DFT results

Hf$_2$AlN MAX phase by PET-OMat-S (machine-learned potential) → lowest q = 0 optical phonon frequency ν$_{opt}$ (minus sign if imaginary) 52.92 cm⁻¹
MgNi$_2$Si$_2$ in I4/mmm, #139, (100) surface, film 7.6 angstroms in thickness by DFT-HSE06 → work function φ 4.65 eV
niobium carbide in P$\bar{6}$m2, #187 by DFT (LDA) → electronic DOS in a window of about ±0.4 eV centered on the Fermi energy 0.769 states/eV per atom
Ti3AlC in Cmcm, Si substituting for C, 1 in 6 by DFT (LDA) (remark: doubtful: it includes the strain energy of another functional's geometry) → substitution energy 2.54 eV
titanium aluminide in Pmma, #51, (010) surface, film 5.8 angstroms in thickness by EAM (force field) → specific surface energy 1.12 J m-2
ScCo$_4$Al$_8$ in I4/mmm, #139, neutral Sc$_{Co}$, simulation box of 26 atoms by DFT-r2SCAN → mean radial shift ⟨Δr⟩ of the defect's first neighbours (negative if inward) 0.120 Å, maximum displacement of a host atom from its unrelaxed position 0.203 Å
Mg8Pt2Ni in C2/m, (110) surface, 12.8 Å film by WC → electronic DOS in a window of about ±0.2 eV centered on the Fermi energy 0.388 states/eV per atom
cinnabar-type HgSe in P3221, Sc substituting for Hg, 1 in 12 by DFT-PBEsol → theoretical HOMO-LUMO gap 0.000 eV
Ba$_3$Sn$_5$ in Cmcm, #63, Ca$_{Ba}$ (10-fold site), 1/12 substitution by DFT (LDA) (remark: doubtful: it includes the strain energy of another functional's geometry) → substitution energy 0.63 eV
CaCr2B6 in Immm, neutral B vacancy (site 2 of 2), 27-atom cell, from the pure elements by DFT-PBEsol → formation energy E$_f$ 2.88 eV
PdTeI in P4$_2$/mmc, #131, (001) surface, film 5.6 angstroms in thickness by DFT-r2SCAN → mean nearest-neighbour (NN) spacing 2.637 Å, slab thickness d between the centres of the outermost atoms 2.995 Å, shortest interatomic distance 2.588 Å
Ru$_2$Ni in Cmcm, #63 by rVV10 → electronic DOS in a window of about ±0.2 eV centered on the Fermi energy 1.140 states/eV per atom
TiSbSe4, neutral Sb vacancy in a sheet, 36-atom cell by DFT-PBEsol → work function φ 5.61 eV
NbPtSi in Pnma, #62, (010) surface, film 5.7 angstroms in thickness by DFT-r2SCAN → mean nearest-neighbour (NN) spacing 2.481 Å, slab thickness d between the centres of the outermost atoms 4.136 Å, shortest interatomic distance 2.390 Å
Pd$_5$PtAl$_2$ in I4/mmm, #139 by MACE-MPA-0 (machine-learned potential) → formation enthalpy -0.63 eV atom⁻¹
iron in Fm$\bar{3}$m, #225, Ir$_{Fe}$, 1/27 substitution by HSE12s (remark: doubtful: the cells may be in different spin or electronic states, so their differences needn't come from the stated change) → cell spin magnetic moment 85.59 μB
Pt2ZnGa2 in P-3m1, Ag substituting for Pt, 16.7% Ag by WC → electronic DOS in a window of about ±0.4 eV centered on the Fermi energy 0.265 states/eV per atom
Ba2Mg6SiGe2 in Amm2 by DFT-r2SCAN → average bond length from Si to its 5 closest atoms 2.775 Å
La$_2$CoAlO$_6$ in R$\bar{3}$, #148, (11$\bar{2}$0) surface, film 8.0 angstroms in thickness by DFT-HSE06 → theoretical band gap 3.06 eV
TiVMo$_2$N$_4$ in P3m1, #156, (11$\bar{2}$0) surface, film 7.0 angstroms in thickness by MACE-MPA-0 (machine-learned potential) → specific surface energy 1.89 J m-2
BaZn2 in Imma by DFT-r2SCAN → lattice parameter a 5.051 Å, b-axis lattice constant 8.120 Å, lattice parameter c 7.534 Å
Lu$_6$In$_2$O in Fm$\bar{3}$m, #225 by DFT-PBEsol → electronic DOS in a window of about ±0.4 eV centered on the Fermi energy 0.825 states/eV per atom
BaMgAgGa in R3m, #160 by DFT-PBEsol → bulk modulus 36 GPa
Cu3SbS4 in Pmn21, Si substituting for Sb, 1 in 4 by DFT-r2SCAN → lattice parameter a 7.465 Å, b-axis lattice constant 6.486 Å, lattice parameter c 6.220 Å, average bond length at the dopant site (4 nearest neighbors) 2.164 Å, change in average atomic volume -2.733 %
Ba$_2$PdGe in R3m, #160, (11$\bar{2}$0) surface, film 4.5 angstroms in thickness by DFT-HSE06 → work function φ 2.68 eV
Ni$_6$TiSiGe$_3$ in P$\bar{6}$m2, #187 by DFT-HSE06 → theoretical band gap 0.00 eV
Nb2VAu2 in I4/mmm, Ti substituting for V, 1 in 5 by DFT-HSE06 → electronic DOS in a window of about ±0.4 eV centered on the Fermi energy 0.546 states/eV per atom
BaMgF4 in Cmcm by DFT-HSE06 → theoretical band gap 9.21 eV [experimental value: BaMgF4 (Cmc21): optical gap = 9.5 eV (absorption onset from transmission and excitation spectra)]
LaMo$_2$Si$_2$C in P4/mmm, #123 by OFR2 → electronic DOS in a window of about ±0.4 eV centered on the Fermi energy 0.515 states/eV per atom
Pd$_9$AuSn$_2$ in P4/mmm, #123, neutral Sn$_{Pd}$ (site 1 of 4), simulation box of 24 atoms by DFT-HSE06 → electronic DOS in a window of about ±0.4 eV centered on the Fermi energy 0.298 states/eV per atom
Cd$_3$ZnSe$_3$Te in Cm, #8 by PET-OMat-S (machine-learned potential) → formation enthalpy -0.58 eV atom⁻¹
Ti$_3$PtC$_2$ in P6$_3$/mmc, #194, neutral C$_{i}$, simulation box of 48 atoms by HISS → electronic DOS in a window of about ±0.4 eV centered on the Fermi energy 0.338 states/eV per atom